DFT results

MnFe5Ni (R3m) by MACE-MPA-0 (machine-learned potential) → elastic tensor component C44 42.76 GPa, ν (Hill average) 0.307
trigonal Zr3S3Se2Te (No. 156) by rVV10 → average DOS within approximately ±0.4 eV of the Fermi level 0.277 states/eV per atom, Hill-averaged shear modulus GH 21.29 GPa, Hill-averaged Young's modulus 53.19 GPa, elastic tensor component C11 104.2 GPa, elastic tensor component C12 23.56 GPa, elastic tensor component C13 12.62 GPa
tetragonal NiPt2Mg (No. 139) by SevenNet-l3i5 (machine-learned potential) (remark: without LO-TO splitting) → ω_max(Γ) 296 cm⁻¹
trigonal Sc4C2F3 (No. 164), sheet, 1 layer by BEEF-vdW → heat of formation -2.2 eV atom⁻¹
tetragonal Cu2Zr2GeSiP2 (No. 115), neutral zirconium self-interstitial, 32-atom cell by vdW-DF2 → average DOS within approximately ±0.4 eV of the Fermi level 0.287 states/eV per atom
MgSb2P2O10 (P1), Ge substituting for P (site 1 of 2), 1 in 6 by r²SCAN → M_tot per cell 1 μB, maximum local spin moment 0.176 μB
orthorhombic Au2PdTi (No. 59) by PET-OMat-S (machine-learned potential) → volume per atom 16 A^3/atom
orthorhombic Al3BP2As2 (No. 25), neutral boron-site vacancy, 72-atom cell, from the pure elements by PBEsol → formation enthalpy 1.1 eV
monoclinic Si4CGe3 (No. 5), neutral carbon self-interstitial, 64-atom cell, from the pure elements by PBEsol → formation enthalpy 2.9 eV
chalcopyrite zinc tin arsenide, substitutional tantalum on the zinc site, 10% Ta by HSE12s (remark: doubtful) → computed largest energy gap near the Fermi level 0.585 eV; vs observed: undoped ZnSnAs2 (I-42d): band gap 0.75 eV
CaZnIn5 (P4/mmm), Ga substituting for In (12-fold site), 1 in 20 by r²SCAN → energy of substitution 0.3 eV
TiSbSe4, neutral antimony-site vacancy in a sheet, 36-atom cell by PBEsol → average DOS within approximately ±0.4 eV of the Fermi level 0.328 states/eV per atom
HfZrAg2 (P4mm), (110) surface, 7.3 Å film by HSE06 → work function φ 4.2 eV
tetragonal AlGa4Ni5(101) slab (No. 123), 8.5 Å film by r2SCAN+rVV10 → average DOS within approximately ±0.2 eV of the Fermi level 0.581 states/eV per atom
monoclinic PtSn2S6 (No. 12) by optB88-vdW (remark: doubtful: it includes the strain energy of another functional's geometry) → heat of formation -0.6 eV atom⁻¹
monoclinic ZnHgMgTe3(010) slab (No. 8), 4.5 Å film by HSE06 → E_surf 0.2 J m⁻²
PbLi2Na2Sb2, (10-11) film, about 8 Å thick (on the ordered crystal's own axes), with Cu for the outermost Li by r²SCAN → computed min. direct gap 0.717 eV
tetragonal SnPt4Sc5 (No. 123), substitutional titanium on the scandium site (site 3 of 3), 1 in 20 by PBEsol → average DOS within approximately ±0.4 eV of the Fermi level 0.724 states/eV per atom
CoPt4 (I4/mmm), neutral Pt-on-Co antisite, 25-atom cell, Co-rich by HSE06 (remark: doubtful: it includes the strain energy of another functional's geometry) → formation enthalpy 1.2 eV
low-temperature orthorhombic sodium cyanide(001) slab (No. 59), 14.6 Å film by HSE06 → E_surf 0.4 J m⁻²
MgHf2Ir3 (P4/mmm), (101) surface, 9.0 Å film by HSEsol → computed band gap 0.0 eV
monoclinic GaInS2 (No. 15) by PBEsol (remark: doubtful: the gap is so narrow that the bands may be inverted) → hole effective mass (harmonic mean over directions) 0.437 m0
ScSbSe2Te, S substituting for Te (next to 3 Sb) in a sheet, 1 in 6 by PBEsol (remark: doubtful) → EA 4.1 eV
tetragonal SrHN (No. 107) by r2SCAN+SOC → volume per atom 14 A^3/atom